Computed values

* Sc5Si3 in P63/mcm, Fe substituting for Si, 1 in 12: r2SCAN lattice constant a 7.866 Å, lattice constant c 5.823 Å, mean distance from the doped site to its 11 nearest neighbours 2.879 Å, change in volume per atom -0.471 %
* ordered Ga<sub>0.8</sub>Al<sub>0.2</sub>As in Imm2, No. 44, (100) facet, slab thickness = 8.1 Å: HSE06@PBE ionization energy 5.42 eV
* TlPS3 in Immm, (110) surface, 10.2 Å film: HSE06 surface energy 0.03 J/m2
* Ti<sub>3</sub>S<sub>4</sub>Se<sub>2</sub> in P3m1, No. 156, P<sub>Se</sub> center (site 2 of 2), 1-in-8 replacement: LDA density of states within about 0.4 eV of the Fermi level 0.287 states/eV per atom
* RhPt in I41/amd: r2SCAN volume 14.5 Å³/atom
* In<sub>4</sub>GaAlN<sub>6</sub> in P3, No. 143: r2SCAN lattice constant a 5.896 Å, lattice constant c 5.534 Å
* Hf<sub>4</sub>Ir<sub>3</sub>Cu in I4/mmm, No. 139, Zr<sub>Hf</sub> center, Zr doping level: 25%: r2SCAN density of states within about 0.4 eV of the Fermi level 0.563 states/eV per atom
* ordered Ba<sub>1.5</sub>Ca<sub>0.5</sub>GeO<sub>4</sub> in P-3m1, No. 164, Cl<sub>O</sub> center (2-fold site), 1-in-16 replacement: HSE06 substitution energy 3.62 eV
* Ga<sub>4</sub>Al<sub>4</sub>NP<sub>7</sub> in Cm, No. 8: HISS computed widest gap near the Fermi level 1.404 eV, computed gap between filled and empty levels 1.404 eV
* La2Sc2Bi2P in I4/mmm, As substituting for Bi, 1 in 10: HISS density of states within about 0.4 eV of the Fermi level 0.642 states/eV per atom
* TiSi<sub>2</sub> (titanium disilicide) in P2<sub>1</sub>/m, No. 11: HSE06 density of states within about 0.4 eV of the Fermi level 0.216 states/eV per atom, shear modulus (Hill average) 118.2 GPa, Young's modulus (Hill average) 278.0 GPa, Poisson's ratio (Hill average) 0.176, longitudinal speed of sound in a polycrystal 8.552 km/s, transverse speed of sound in a polycrystal 5.362 km/s; vs measured: TiSi2 (Fddd): shear modulus 116.9 GPa (single crystal, Hill average of Nakamura's measured elastic constants), Young's modulus 272 GPa (293 K), Poisson's ratio 0.24, longitudinal speed of sound 8.629 km/s (single crystal, Hill average of Nakamura's measured single-crystal elastic constants), transverse speed of sound 5.345 km/s (single crystal, Hill average of Nakamura's measured single-crystal elastic constants)
* Hf2TiSnTe5S3 in Pm: r²SCAN+rVV10 density of states within about 0.4 eV of the Fermi level 0.276 states/eV per atom
* Nb<sub>3</sub>Al<sub>2</sub> in P4/mbm, No. 127, (100) facet, slab thickness = 17.4 Å: WC density of states within about 0.2 eV of the Fermi level 0.642 states/eV per atom
* TaNbPd in P4/nmm: MACE-MPA-0 (machine-learned potential) lowest optical phonon at the zone centre (negative if imaginary) 73.92 cm⁻¹
* CaMgNi<sub>2</sub>In<sub>4</sub> in Amm2, No. 38, (010) facet, slab thickness = 10.5 Å: N12 (remark: doubtful) density of states within about 0.2 eV of the Fermi level 0.526 states/eV per atom
* ordered W<sub>0.1</sub>Mo<sub>0.9</sub> in P4/mmm, No. 123, (110) facet, slab thickness = 8.9 Å: HSE06 (remark: doubtful: it includes the strain energy of another functional's geometry) surface energy 3.33 J/m2